DFT results

Compound & Space group & Functional & Formation enthalpy [eV/atom] & measured \\
\hline
2H-WSe2 & - & optB88-vdW & -0.5 & formation enthalpy -185.3 kJ/mol, or -0.6402 eV/atom (298 K) \\
K2MgZnF6 & P4/mmm & DFT (r2SCAN) & -3.2 & - \\
FeSi-type OsSi & P2_13, No. 198 & r²SCAN+rVV10 & -0.4 & formation enthalpy -65.2 kJ/mol (298 K) \\
ScAl(BO3)2 & R-3 & r²SCAN+rVV10 & -3.2 & - \\